Computed values

MACE-MPA-0 (machine-learned potential) gives Pb3Cd2Te5 (space group R-3m, No. 166) (remark: without LO-TO splitting) a highest phonon wavenumber at q = 0 (without LO–TO splitting) of 123 cm⁻¹.
MACE-MPA-0 (machine-learned potential) gives Sr2Ca2Sb2Se (space group I4/mmm) (remark: without LO-TO splitting) a highest phonon wavenumber at q = 0 (without LO–TO splitting) of 316 cm⁻¹.
PBEsol predicts that SrCaZnP2 (space group Cmc21, No. 36) (remark: without LO-TO splitting) has a highest phonon wavenumber at q = 0 (without LO–TO splitting) of 296 cm⁻¹.
PET-OMat-S (machine-learned potential) predicts that Y3Zn4Al2 (space group C2/m, No. 12) (remark: without LO-TO splitting) has a highest phonon wavenumber at q = 0 (without LO–TO splitting) of 290 cm⁻¹.
SevenNet-0 (machine-learned potential) predicts that FeSn2 (space group Fddd, No. 70) (remark: without LO-TO splitting) has a highest phonon wavenumber at q = 0 (without LO–TO splitting) of 192 cm⁻¹.
PET-OMAD-S (machine-learned potential) predicts that Zr4Cu3 (space group I4/mmm) (remark: without LO-TO splitting) has a highest phonon wavenumber at q = 0 (without LO–TO splitting) of 219 cm⁻¹.
PBEsol gives YPd5Al4 (space group P4/mmm, No. 123) (remark: without LO-TO splitting) a highest phonon wavenumber at q = 0 (without LO–TO splitting) of 326 cm⁻¹.
MACE-MPA-0 (machine-learned potential) predicts that In4GaAs3P2 (space group Imm2, No. 44) (remark: without LO-TO splitting) has a highest phonon wavenumber at q = 0 (without LO–TO splitting) of 224 cm⁻¹.
HSE06 gives alpha-NbO2 (space group I41/a, No. 88) (under +3.6% shear between [001] and [110]) (remark: without LO-TO splitting) a highest phonon wavenumber at q = 0 (without LO–TO splitting) of 836 cm⁻¹.
PBEsol gives Ta4RhNi (space group I422, No. 97) (remark: without LO-TO splitting) a highest phonon wavenumber at q = 0 (without LO–TO splitting) of 344 cm⁻¹.
HSE06 gives W2Pd3Pt3 (space group C222, No. 21) (remark: without LO-TO splitting) a highest phonon wavenumber at q = 0 (without LO–TO splitting) of 236 cm⁻¹.
PET-OMat-S (machine-learned potential) gives Cr3NbZr2N6 (space group P3m1) (remark: without LO-TO splitting) a highest phonon wavenumber at q = 0 (without LO–TO splitting) of 556 cm⁻¹.
MEAM (force field) gives Mn5Co (space group P-62m, No. 189) (remark: without LO-TO splitting) a highest phonon wavenumber at q = 0 (without LO–TO splitting) of 240 cm⁻¹.
PET-OMat-S (machine-learned potential) predicts that Nb2AlN (space group P63/mmc) (remark: without LO-TO splitting) has a highest phonon wavenumber at q = 0 (without LO–TO splitting) of 608 cm⁻¹.
PBEsol gives Hf6CoS2 (space group P-62m, No. 189) (remark: without LO-TO splitting) a highest phonon wavenumber at q = 0 (without LO–TO splitting) of 262 cm⁻¹.
PBEsol gives BaScAuTe3 (space group Cmcm, No. 63) (remark: without LO-TO splitting) a highest phonon wavenumber at q = 0 (without LO–TO splitting) of 205 cm⁻¹.
MACE-MPA-0 (machine-learned potential) predicts that Sc6TaO12 (space group R-3, No. 148) (remark: without LO-TO splitting) has a highest phonon wavenumber at q = 0 (without LO–TO splitting) of 736 cm⁻¹.
r2SCAN predicts that Ca3NbAu4 (space group P4/mmm, No. 123) (remark: without LO-TO splitting) has a highest phonon wavenumber at q = 0 (without LO–TO splitting) of 199 cm⁻¹.
BEEF-vdW predicts that TlRhS2 (space group R3m, No. 160) (remark: without LO-TO splitting) has a highest phonon wavenumber at q = 0 (without LO–TO splitting) of 295 cm⁻¹.
SevenNet-0 (machine-learned potential) gives MgRuCo2C (space group P4/mmm, No. 123) (remark: without LO-TO splitting) a highest phonon wavenumber at q = 0 (without LO–TO splitting) of 549 cm⁻¹.
SevenNet-0 (machine-learned potential) gives FeNi5Pd (space group Imm2, No. 44) (remark: without LO-TO splitting) a highest phonon wavenumber at q = 0 (without LO–TO splitting) of 279 cm⁻¹.
MACE-MPA-0 (machine-learned potential) predicts that HfZnGa2 (space group P4/mmm, No. 123) (remark: without LO-TO splitting) has a highest phonon wavenumber at q = 0 (without LO–TO splitting) of 191 cm⁻¹.
rVV10 predicts that C14H30Cl2N4O8 (space group P1, No. 1) (under an applied pressure of 2 GPa) (remark: without LO-TO splitting) has a highest phonon wavenumber at q = 0 (without LO–TO splitting) of 3372 cm⁻¹.
PBEsol predicts that LiTaTe2 (space group P63/mmc) (remark: without LO-TO splitting) has a highest phonon wavenumber at q = 0 (without LO–TO splitting) of 348 cm⁻¹.
PET-OMat-S (machine-learned potential) gives Fe5Ga3 (space group Cmmm, No. 65) (remark: doubtful: it relaxed to a cell whose proportions differ from the given one's by over 8%; without LO-TO splitting) a highest phonon wavenumber at q = 0 (without LO–TO splitting) of 284 cm⁻¹.
MACE-MPA-0 (machine-learned potential) gives BaPb5 (space group P6/mmm, No. 191) (in the BaSn5 lattice) (remark: without LO-TO splitting) a highest phonon wavenumber at q = 0 (without LO–TO splitting) of 111 cm⁻¹.
PBEsol predicts that TaCoNi (space group Cmcm, No. 63) (remark: without LO-TO splitting) has a highest phonon wavenumber at q = 0 (without LO–TO splitting) of 334 cm⁻¹.
SevenNet-l3i5 (machine-learned potential) gives MoMnIrGe (space group F-43m) (remark: without LO-TO splitting) a highest phonon wavenumber at q = 0 (without LO–TO splitting) of 216 cm⁻¹.
PET-OMAD-S (machine-learned potential) gives BaLuCuTe3 (space group Cmcm, No. 63) (remark: without LO-TO splitting) a highest phonon wavenumber at q = 0 (without LO–TO splitting) of 149 cm⁻¹.
PET-OMat-S (machine-learned potential) gives ZrTaTi2Si4 (space group Pmmm) (remark: without LO-TO splitting) a highest phonon wavenumber at q = 0 (without LO–TO splitting) of 377 cm⁻¹.
LDA gives CS2 (space group P42/mnm) (+2.25% biaxial strain in the (001) plane, other dimensions held) (remark: without LO-TO splitting) a highest phonon wavenumber at q = 0 (without LO–TO splitting) of 1532 cm⁻¹. Experimentally, unstrained CS2 (Cmce) has a highest zone-centre phonon of 1530 cm⁻¹ (ATR infrared).
SevenNet-l3i5 (machine-learned potential) gives FeGe4S2Te3 (space group Cm, No. 8) (remark: without LO-TO splitting) a highest phonon wavenumber at q = 0 (without LO–TO splitting) of 232 cm⁻¹.